Calculated properties

* NbSe2 (Fmm2): HSE06+D3(BJ) N(E) within ~0.2 eV of EF 0.691 states/eV per atom, average Fermi velocity 3.329 10⁵ m/s
* Cu3Au-type PdCu3, ε_[110] = +1.5%, uniaxial: OFR2 (remark: doubtful: the k-mesh, or the interpolation on it, may be too coarse) N(E) within ~0.2 eV of EF 0.377 states/eV per atom, average Fermi velocity 6.948 10⁵ m/s
* Nb5Mn (P4/mmm), uniaxially strained by +2% along [100], zero transverse strain: DFT (LDA) N(E) within ~0.2 eV of EF 1.001 states/eV per atom
* BaHfAs2O8 (P-3m1), on the lattice of BaHfP2O8: AM05 (remark: doubtful) direction-averaged hole mass mh (harmonic mean) 2.286 m_0
* Au2CdZn (P4/mmm), started as P4/mmm: PET-OMat-S (machine-learned potential) V/N 17.8 Å3/atom
* Pd8Ni3Pt (P1), ε_[100] = +0.8%, uniaxial: DFT-PBEsol magnetic moment per atom 0.45 μB/atom
* Ta2Ir5Co (Amm2): PET-OMat-S (machine-learned potential) incompressibility 298 GPa
* Cd5Zn2S6Se (R3m): DFT-r2SCAN V/N 24.2 Å3/atom
* Mo3Rh2Cu3 (R32): DFT-HSE06 N(E) within ~0.2 eV of EF 0.552 states/eV per atom, Voigt–Reuss–Hill shear modulus 81.30 GPa, modulus of elasticity (Hill average) 217.0 GPa, elastic constant C11 336.1 GPa, elastic constant C12 147.3 GPa, elastic constant C13 165.1 GPa
* Ca2Co2Cu (Immm), collinear up-up-down state: DFT-PBEsol magnetic moment per atom 0.10 μB/atom
* ScCo3B2 (P6/mmm): PET-OMat-S (machine-learned potential) V/N 10.2 Å3/atom; vs experiment: volume = 10.23 Å³/atom (diffraction)
* MnCoTiSi2 (I-4m2): DFT (LDA) V/N 12.6 Å3/atom
* MgBePbGeAs4 (C2), lattice fixed to that of MgBeSnPbAs4: GW (G0W0 from r2SCAN) (remark: doubtful) theoretical band-gap energy 0.40 eV
* SiO2 (P6_322): mBJ electron effective mass 0.64 m_0; vs experiment: SiO2 (amorphous): electron mass = 0.5 m_e (film, tunnelling effective mass, thermally grown thin oxide, Fowler-Nordheim tunnelling)
* MnB2 (P6/mmm), lattice fixed to that of NbB2: DFT (LDA) magnetic moment per atom 0.81 μB/atom; vs experiment: unstrained MnB2 (AlB2 type, P6/mmm): saturation moment per atom = 0.0833 μB (bulk magnetic measurements)
* Ti4Mo3 (Cm), at 5 GPa: DFT-r2SCAN N(E) within ~0.2 eV of EF 1.066 states/eV per atom